Simulation summary

Crystal  Space group  System  expt.  Theory  Remark  Result
(11-20)-oriented GaAlInP3 surface  #156  9.9 Å film  -  r2SCAN+D3(BJ)-ATM  -  electron affinity 4.24 eV
ordered Cd0.75Zn0.25S0.75Se0.25  #156  neutral sulfur-site vacancy (V_S) (site 3 of 3), 32-atom cell, from the pure elements  -  PET-OMAD-S (machine-learned potential)  -  defect formation energy 2.94 eV
Hg3AsSe4I  #186  -  optical gap = 2.13 eV (taken as an indirect gap, at an unstated temperature, from a Tauc plot of absorption, on a single crystal)  PBE+D3(BJ)  -  calculated widest gap near the Fermi level 1.158 eV; calculated gap between filled and empty levels 1.158 eV
(010)-oriented Ta3CN2 surface  #40  13.6 Å film  -  PBE  -  mean distance to the nearest neighbour 2.065 Å; distance between the film's outermost nuclei 12.64 Å; shortest distance between two atoms 1.960 Å
AgBiS  Pnma  (010) surface, 4.4 Å film  -  HSE06  -  ionization potential 5.43 eV
Ta3Nb3C5N  #6  -  -  r2SCAN  -  density 10.35 g/cm³; mean distance to the nearest neighbour 2.136 Å; lattice constant a 5.211 Å; lattice constant b 2.995 Å; lattice constant c 9.207 Å; β of the conventional cell 91.14 °
(111)-oriented metallic silver surface  #225  4.8 Å film  Ag (Fm-3m): mean surface energy = 1.14 J/m²  SCC-DFTB (tight binding)  -  surface energy 1.04 J/m²
Ca3ZnF8  #221  -  -  rSCAN  -  hole mass (harmonic mean over directions) 3.002 m_e
(110)-oriented thortveitite-type cadmium diarsenate surface  -  16.7 Å film  -  MACE-MPA-0 (machine-learned potential)  -  surface energy 0.35 J/m²
GaAl4As5  I-4  (100) surface, 18.0 Å film  -  HSE06  -  ionization potential 5.37 eV
La3TiAl2O9  P-3m1  -  -  PBE  -  largest spin moment on one atom 0.632 μB; energy of mixing from LaAlO3 and LaTiO3 in the Pm-3m structure 30.00 meV/atom
(010)-oriented copper germanium selenide surface  #9  11.8 Å film  -  PBEsol  -  electron affinity 4.69 eV
AlVC2  #186  -  -  HSE06  -  calculated widest gap near the Fermi level 1.126 eV; calculated gap between filled and empty levels 1.126 eV
alpha-trigermanium tetranitride  -  -  -  LDA  -  calculated widest gap near the Fermi level 2.282 eV; calculated gap between filled and empty levels 2.282 eV
(010)-oriented elemental gallium-I surface  -  7.8 Å film  -  PBE  -  mean distance to the nearest neighbour 2.679 Å; distance between the film's outermost nuclei 5.627 Å; shortest distance between two atoms 2.609 Å
Ba4H3FCl4  #121  -  -  PET-MAD-S 1.6 (machine-learned potential)  -  transverse speed of sound in a polycrystal 2.139 km/s; elastic Debye temperature 248.4 K
(11-20)-oriented magnesium germanium nitride surface  #156  6.5 Å film  MgGeN2 (Pna21): band gap = 4.28 eV (film, optical transmittance)  PBE  -  calculated band gap 1.00 eV
Mg3Zn2CdTe6  #157  -  -  PET-OMat-S (machine-learned potential)  -  volume 33.1 Å³ per atom
stishovite (silicon(IV) oxide)  -  (110) facet, 5.9 Å film  SiO2 (phase not stated): mean surface energy = 0.3 J/m²  BKS (force field)  -  surface energy 2.71 J/m²
AuGaAl  P4mm  -  -  PBEsol  -  bulk modulus 95 GPa
thortveitite (scandium pyrosilicate)  -  -  a = 6.505, b = 8.501, c = 4.68 Å (295 K, powder X-ray diffraction, on the paper's own axes), density = 3.39 g/cm³  PBE  -  lattice constant a 6.558 Å; lattice constant b 8.590 Å; lattice constant c 4.737 Å; density 3.295 g/cm³; mean distance to the nearest neighbour 1.724 Å; β of the conventional cell 102.9 °
B20 cobalt monosilicide  -  silicon-site aluminum (Al_Si), 25% Al  -  PBE  -  net spin moment of the cell 0.972 μB; largest spin moment on one atom 0.259 μB
SiGe  P3m1  P substituting for Si (next to 3 Ge and 1 Si), 1 in 12  -  PBEsol  doubtful  net spin moment of the cell 0.482 μB; largest spin moment on one atom 0.024 μB
wurtzite indium mononitride  -  nitrogen-site arsenic (As_N), 1 in 18  -  MACE-MPA-0 (machine-learned potential)  -  substitution energy 0.76 eV
(11-20)-oriented MgCdZnTe3 surface  #156  4.5 Å film  -  PBE  -  ionization potential 5.62 eV
YPO4  -  (100) film, about 10 Å thick  -  PBE0@PBE  -  electron affinity 1.42 eV
rock-salt MgSe  Fm-3m  (001) surface, 16.3 Å film  -  PBEsol  -  ionization potential 5.29 eV
ordered In0.5Ga0.5AlO3  #146  gallium-site silicon (Si_Ga), 1 in 4  -  PBEsol  -  substitution energy -0.19 eV
(111)-oriented cuprite red copper oxide surface  -  7.5 Å film  -  PBE  -  mean distance to the nearest neighbour 1.858 Å; distance between the film's outermost nuclei 6.273 Å; shortest distance between two atoms 1.838 Å
In2Ga2SSe3  P3m1  under +1% of biaxial strain in the (0001) plane (on the ordered crystal's own axes)  -  HSE06@PBE  -  calculated widest gap near the Fermi level 0.718 eV; calculated gap between filled and empty levels 0.718 eV
In4Se3S  P3m1  neutral In-on-S antisite, 32-atom cell  -  PBE+D3(BJ)  -  calculated widest gap near the Fermi level 0.399 eV; calculated gap between filled and empty levels 0.000 eV
CuPt-type GaAs0.5Sb0.5  -  neutral antimony-site vacancy (V_Sb), 28-atom cell  -  r2SCAN  doubtful  density of states within about 0.4 eV of the Fermi level 0.128 states/eV per atom